DFT results

Compound & Space group & Theory & Volume [Å³ per atom] & measured \\
\hline
Bi2PbSe4 & R-3m, No. 166 & rev-vdW-DF2 & 29.1 & - \\
TlBiO2 & Pmc21 & r²SCAN+rVV10 & 19.6 & - \\
CuRe2CeSi2 & Cmcm, No. 63 & PBE & 16.7 & - \\
IrAsTe & P2_13, No. 198 & r2SCAN & 19.9 & - \\
RbGd2CuO5 & P4/mbm & PBE & 14.0 & - \\
GaNaTe2 & I-42d, No. 122 & HSEsol & 33.0 & - \\
NiHgCs2Br6 & Fm-3m, No. 225 & r²SCAN+rVV10 & 30.6 & - \\
CsAuO & I4/mmm & r2SCAN & 27.0 & volume 26.54 Å³/atom (diffraction) \\
CO2 & Cmce & PBE0 & 18.1 & CO2 (Pa-3): volume 14.82 Å³/atom (150 K, diffraction) \\
Ba2SiP4 & I-42d, No. 122 & r²SCAN+rVV10 & 25.8 & - \\
Hf3BN & R-3m, No. 166 & r2SCAN & 14.3 & - \\
GaMnBi2O6 & Pc, No. 7 & r²SCAN+U+rVV10 & 12.8 & - \\
Ba3Al2Ge3 & Cmcm & r2SCAN & 31.9 & - \\
NaPS3 & C222_1, No. 20 & r2SCAN & 24.0 & - \\
W2YKO8 & P4/nnc, No. 126 & HSE06 & 14.8 & W2YKO8 (C2/c): volume 13.10 Å³/atom (diffraction) \\
MoTa3S8 & R3m, No. 160 & r²SCAN+rVV10 & 19.1 & - \\
RhUGe & P-62m, No. 189 & r2SCAN & 18.9 & - \\
Tc4LaO12 & Im-3m, No. 229 & r2SCAN & 12.9 & - \\
ReGe2 & C2/m, No. 12 & r2SCAN & 16.1 & - \\
Be3BN3 & P6_3cm, No. 185 & PBE & 7.1 & - \\
Al3Li3Se4S2 & Pna2_1, No. 33 & r²SCANh & 22.0 & - \\
Be2(BO3)Br & R32 & r²SCAN+rVV10 & 13.3 & - \\
CuMnLaSi2 & I-4m2, No. 119 & r2SCAN & 17.9 & - \\
ThCr2B6 & Immm & r2SCAN & 9.4 & volume 9.67 Å³/atom (diffraction) \\